Calculated properties

Formula; Symmetry; Case; Theory; Remark; Result
Ca10As2S7; P2_1/c, monoclinic; neutral S vacancy; r2SCAN; -; total magnetic moment difference (cell with one vacancy minus perfect cell) 0.00 μB
MnFe5Si4; Cmcm, orthorhombic; -; r2SCAN; -; volume 11.9 Å3/atom
Be4PaN4; P4/nbm; -; r2SCAN; -; "ρ 6.57 g cm⁻³; E_hull (compound itself excluded from the hull) 162 meV/atom; cohesive energy of the solid 5.76 eV per atom"
chromium niobate; I4_1md, tetragonal; -; r2SCAN+U; -; volume 10.9 Å3/atom
BSCl; P-3m1; -; HSE06; -; calculated min. direct gap 4.32 eV
D03 Fe3Ge; -; (110) slab, slab: large; BEEF-vdW, on RPBE's structures; -; "ΔE_ads of N* (DFT, BEEF-vdW) -0.66 eV; ΔE_ads of O* (DFT, BEEF-vdW) -0.78 eV; E_ads(N) − E_ads(O) (BEEF-vdW) 0.12 eV"
Ni2CuAl; Pmma, orthorhombic; (012) slab; RPBE; -; RPBE E_ads(CO, molecular) -1.84 eV
Sc2BiO; P4/nmm, tetragonal; -; r2SCAN; -; heat of formation -2.00 eV per atom
HfTe8Cl6; P-1, triclinic; -; HSE06; -; calculated min. direct gap 1.40 eV
Cs11Sb3O13; P1, triclinic; interstitial O; r2SCAN; -; "binding energy (BE) of one additional O atom 1.34 eV; ΔV on adding one O atom -9.7 Å^3; change in the cell's net magnetic moment due to a single oxygen interstitial 0.00 μB"
Mg3VO4; Pm-3m, cubic; pH: 7; a Pourbaix diagram (r2SCAN+U, with tabulated energies of ions and oxides); -; "ΔG_pbx (pH 7, 0 V) 0.40 eV per atom; proportion of atoms other than O and H forming aqueous or gaseous species at 0 V and pH 7 75 %; volume ratio of oxygen-containing solid products to the parent phase at pH 7 and 0 V 0.3"
Ni4As3P2; P-6m2, hexagonal; (0001) slab; r2SCAN; on (0001), with the saddle 0.08 eV below the gas; r2SCAN H2S(g) dissociative chemisorption barrier 0.00 eV
Cu7InAl6O14; R-3, rhombohedral; -; a fit to the RPA's screening (on r2SCAN's bands); -; screening wavenumber 1.38 Å⁻¹
Ba2CdSeO6; Fm-3m; -; the study of doping limits (r2SCAN, against HSE06's band edges); -; "E_pin(p-type) − E_VBM 1.12 eV; n-type doping limit below the conduction band minimum -0.41 eV; doping limit (lesser of n-type and p-type) -0.41 eV"
CsRh4GeSiAs; Pmmm, orthorhombic; -; r2SCAN; -; magnetic moment 0.00 μB/atom
Ni2Ge2P; P2_1/m, monoclinic; -; PBEsol; -; volume 14.3 Å3/atom